* orthorhombic Ni5Be6(001) (Immm), spin polarization neglected: DFT (r2SCAN) work function φ 4.99 eV
* monoclinic ZnBe4Se5(100) (P21): r2SCAN+rVV10 specific surface energy 0.63 J m⁻²
* tetragonal BaTi10Tc8Ge2 (P4/nmm): DFT (r2SCAN) volume 17.6 Å³ per atom
* trigonal AlSn3SbI8Cl4 (P-3): DFT (r2SCAN) density 3.99 g/cm^3, formation energy with respect to competing phases 38 meV per atom, E_coh per atom 2.65 eV per atom
* orthorhombic NiSi (Pmmn): DFT (r2SCAN) spin polarization of the current (negative for minority spin) 0.00 %, minimum plasma frequency over all directions 4.79 eV, maximum plasma frequency over all directions 5.40 eV, ρλ product 13.6 10⁻¹⁶ Ω m², ρ_0λ along the optimal transport axis 11.1 10⁻¹⁶ Ω m², resistivity times electron mean free path along the axis where the product is largest 16.1 10⁻¹⁶ Ω m²
* rhombohedral K3Pt10Si5 (R32): DFT (r2SCAN) density 11.38 g/cm^3, E_coh per atom 5.28 eV per atom, DOS(E_F) 0.26 per eV per atom
* tetragonal Sc3SiSb(001) (P4/nmm): DFT (r2SCAN) work function φ 4.49 eV
* CuS (R-3m), no spin: DFT (r2SCAN) density 4.57 g/cm^3, E_coh per atom 3.51 eV per atom, DOS(E_F) 0.297 per eV per atom; vs lab value: CuS (P63/mmc): density = 4.6 g/cm³ (288 to 298 K), cohesive energy = 670.2 kJ/mol (298.15 K, atomisation enthalpy at 298 K)
* Mn2O3 (Pbcn): hybrid DFT (HSE06) theoretical minimum direct band gap 1.88 eV; vs lab value: Mn2O3 (ζ, perovskite, P-1): band gap = 0.45 eV (direct)
* rhombohedral SrMo2O7 (R-3m): DFT (r2SCAN) density 2.37 g/cm^3, formation energy with respect to competing phases 71 meV per atom, E_coh per atom 5.71 eV per atom
* NiCu4Ge (P21/m): DFT (r2SCAN) volume 11.7 Å³ per atom
* monoclinic Ca5ZnO6 (C2/m): DFT (r2SCAN) formation enthalpy -2.90 eV per atom
* monoclinic Ca7Ag24CuF48 (Cm): DFT (r2SCAN) formation enthalpy -1.98 eV per atom
* tetragonal Cs2Ca6Au2PbSb3 (P4mm): r2SCAN+rVV10 G-modulus 14 GPa, E-modulus 35 GPa
* hexagonal B4AsP3 (P63mc): r2SCAN+rVV10 magnetic moment per atom 0.00 μB per atom
* hexagonal Rb2Ba2Ni3O9 (P-6m2): r2SCAN+U formation enthalpy -1.57 eV per atom
* orthorhombic Cd3(BO3)2(101) (Pnnm): DFT (r2SCAN) VBM depth below vacuum 5.93 eV
* KLa4Te5 (R-3m): r2SCAN+rVV10 volume 35.4 Å³ per atom
* NaLiAl2Te4 (Pc): DFT (r2SCAN) magnetic moment per atom 0.00 μB per atom
* orthorhombic Be4ZrN4 (Cmcm): derived from a search for surface states (r2SCAN) fraction of the bulk semilocal band gap retained at the surface 99 %
* tetragonal Pt2Ge(116) (I4/mmm): DFT (r2SCAN) specific surface energy 1.15 J m⁻²
* AgAuScInO4 (R3m): r2SCAN+rVV10 density 7.78 g/cm^3, formation energy with respect to competing phases 29 meV per atom, E_coh per atom 5.02 eV per atom
* Ga16RhSn6SbO40 (P1): r2SCANh theoretical band gap with SOC 1.99 eV, density 5.91 g/cm^3, formation energy with respect to competing phases 92 meV per atom
* Ba4IrO7 (C2): hybrid DFT (HSE06) theoretical electronic band gap 2.01 eV
* hexagonal ordered Ta0.5Nb0.5C (P63/mmc): DFT-PBEsol G-modulus 223 GPa, E-modulus 547 GPa
* SrMo4Re2Se8 (P-1), (10-1) surface: DFT (r2SCAN) specific surface energy 0.44 J m⁻²
* Li8Ca5MgSi4N12 (P2/m): PBEsol ΔSCF, scaled to measurement est. first 4f-to-5d transition energy of Ce(III) in absorption 1.73 eV
* Nd6O7Se2 (P2/m), (001) surface: DFT (r2SCAN) specific surface energy 0.74 J m⁻²
* CsC8Bi3 (P21/m): r2SCAN+rVV10 bulk elastic modulus 54 GPa
* tetragonal Rh4CuIn5 (P4/m): r2SCAN+rVV10 volume 16.3 Å³ per atom
* rhombohedral WB2 (R-3m): DFT (r2SCAN) formation enthalpy -0.35 eV per atom
* orthorhombic Ba2Sr2Ca2H7Cl4F (Pmm2): an estimate of Ce³⁺'s light (r2SCAN+U ΔSCF and a learned potential's force constants, scaled to measurement) est. Ce(III) 5d-to-4f transition energy in emission 1.54 eV